DFT results

hexagonal FeB (P$\bar{6}$m2, no. 187) (+0.75% axial strain in the [1$\bar{1}$00] direction) was studied in r2SCAN meta-GGA, where its lattice constant a equals 2.646 Å, its lattice constant c equals 2.669 Å, its density equals 6.874 g/cm³, its mean distance to the nearest neighbour equals 2.024 Å, its shortest distance from B to its first shell of neighbours equals 2.024 Å and its longest distance from B to its first shell of neighbours equals 2.028 Å. As measured, unstrained FeB (Pnma) has a density of 6.75 g/cm³.
Within r2SCAN meta-GGA, PtAgF6 (R-3) (+1% uniaxial strain along [1-100]) is found to have a lattice constant c of 14.64 Å, a density of 6.352 g/cm³, a mean distance to the nearest neighbour of 1.976 Å, a shortest distance from F to its first shell of neighbours of 1.935 Å, a longest distance from F to its first shell of neighbours of 1.936 Å and a mean transverse strain of -0.380 %.
palmierite-type Sr$_{3}$V$_{2}$O$_{8}$ (-0.75% axial strain in the [1$\bar{1}$00] direction) was studied in r2SCAN meta-GGA (remark: doubtful), where its hole mass (harmonic mean over directions) equals 2.131 m_e.
tetragonal Zr$_{2}$TiMg$_{3}$ (P4/mmm, no. 123) was studied in r2SCAN meta-GGA, where its density equals 4.027 g/cm³, its mean distance to the nearest neighbour equals 2.978 Å, its lattice constant a equals 3.457 Å, its lattice constant c equals 10.46 Å and its mean distance from the Mg site to its first shell of neighbours equals 3.150 Å.
Within evGW0@r2SCAN, B-Ta$_{2}$O$_{5}$ (C2/c, no. 15) (ε$_{biax}$ = +1.5% in the (001) plane) is found to have a calculated smallest direct gap of 5.010 eV. Measurements on unstrained Ta2O5 (Amm2) find a band gap of 4.0 eV (powder, diffuse reflectance).
Within r2SCAN meta-GGA, rhombohedral B$_{5}$AlN$_{4}$P$_{2}$ (R3, no. 146) is found to have a volume of 9.0 Å³/atom.
orthorhombic C$_{4}$H$_{10}$N$_{2}$O$_{4}$ (Pccn, no. 56) was studied in HSE06+D3(BJ) (remark: doubtful), where its hole mass (harmonic mean over directions) equals 3.143 m_e.
Within DFT (PBEsol), orthorhombic In$_{3}$GaP$_{4}$ (Amm2, no. 38) (ε$_{biax}$ = +1.5% in the (001) plane) is found to have a calculated band gap of 0.46 eV. In experiments on In0.75Ga0.25P (P63mc), the band gap is 1.6 eV (nanostructure, 10 K, photoluminescence assigned to band-to-band emission).
Within r2SCAN meta-GGA, tetragonal Ti$_{3}$TaRu$_{3}$Co (P4mm, no. 99) is found to have a calculated band gap of 0.00 eV.
Within PBEsol+SOC, tetragonal FeAlSn (I4mm, no. 107) (ε$_{biax}$ = +2.25% in the (001) plane) is found to have a density of states within about 0.2 eV of the Fermi level of 0.209 states/eV per atom, a largest spin moment on one atom of 1.195 μB and a largest orbital moment on one atom, in size of 0.045 μB.
tetragonal BiOBr was studied in DFT-LDA, where its mean electron mass equals 0.35 m_e.
Within r2SCAN meta-GGA, tetragonal Sr$_{2}$NiWO$_{6}$ (I4/m, no. 87) (-1% axial strain in the [001] direction) is found to have a volume of 12.2 Å³/atom. Experimentally, unstrained Sr2NiWO6 (I4/m) has a volume of 12.22 Å³/atom (diffraction).
cubic Sc$_{3}$InO (Pm$\bar{3}$m, no. 221) (+1% axial strain in the [111] direction) was studied in r2SCAN meta-GGA, where its lattice constant a equals 4.452 Å, its density equals 5.001 g/cm³, its mean distance to the nearest neighbour equals 2.408 Å, its shortest distance from O to its first shell of neighbours equals 2.226 Å, its longest distance from O to its first shell of neighbours equals 2.226 Å and its mean transverse strain equals -0.221 %.
Within CHGNet 0.3.0 (machine-learned potential), orthorhombic CoGe$_{2}$ (Cmce, no. 64) (+2% axial strain in the [100] direction) is found to have an energy relative to the unstrained cell of 1.132 meV/atom and a uniaxial stress, positive in tension of 0.514 GPa.
monoclinic Hg$_{2}$SO$_{4}$ (P2/c, no. 13) (+2.4% biaxial strain parallel to (001), zero out-of-plane strain) was studied in DFT-LDA, where its calculated smallest direct gap equals 2.213 eV.
Within HSE06 hybrid DFT, monoclinic Au$_{2}$CdSiSe$_{3}$Te (Cm, no. 8) is found to have a mean electron mass of 0.13 m_e.
Within r2SCAN+rVV10, rhombohedral Ga$_{3}$N$_{2}$P (R32, no. 155) is found to have a density of 3.833 g/cm³, a mean distance to the nearest neighbour of 1.915 Å, a lattice constant a of 5.577 Å, a lattice constant c of 25.87 Å and a mean distance from the P site to its 3 nearest neighbours of 2.273 Å.
monoclinic MnBSn (P2$_{1}$/m, no. 11) was studied in PET-OMat-S (machine-learned potential), where its bulk modulus equals 70 GPa.
rhombohedral TaV$_{2}$MoO$_{6}$ (R3, no. 146) (ε$_{biax}$ = +1.6% in the (0001) plane) was studied in PBEsol+U (remark: doubtful: the cells may differ in a second way, such as a distortion that only some of them made, so their differences needn't come from the stated change), where its net moment equals 0.50 μB/atom.
Within PBEsol+SOC, L12 Ni$_{3}$Fe (Pm$\bar{3}$m, no. 221) is found to have a net moment of 1.18 μB/atom. Measurements on it find a saturation moment per atom of 1.22 μB (single crystal, 300 K, atomically ordered, volume magnetization).
tetragonal Ir$_{8}$Ge (I4/mmm, no. 139) was studied in DFT-LDA, where its density of states within about 0.2 eV of the Fermi level equals 1.151 states/eV per atom.
Hf3VCo2Ge3 (Amm2) was studied in DFT (PBEsol), where its density of states within about 0.2 eV of the Fermi level equals 0.803 states/eV per atom, its shear modulus (Hill average) equals 82.20 GPa, its Young's modulus (Hill average) equals 213.7 GPa, its Poisson's ratio (Hill average) equals 0.300, its longitudinal speed of sound in a polycrystal equals 5.061 km/s and its transverse speed of sound in a polycrystal equals 2.706 km/s.
Within r2SCAN meta-GGA, rhombohedral LaNa$_{3}$Te$_{3}$ (R$\bar{3}$, no. 148) is found to have an onset of strong absorption (10 per μm) of 2.969 eV, a reflectance at 589 nm of 19.85 %, a refractive index at 589 nm of 2.607, an extinction coefficient at 589 nm of 0.000, a refractive index at 193 nm of 1.318 and an extinction coefficient at 193 nm of 1.602.
KPb₂Rb₃Zn₂ (#6) (biaxially strained by -1.5% in the (001) plane) was studied in r2SCAN meta-GGA, where its longest distance from Zn to its first shell of neighbours equals 2.658 Å and its strain normal to the (001) plane equals 2.064 %.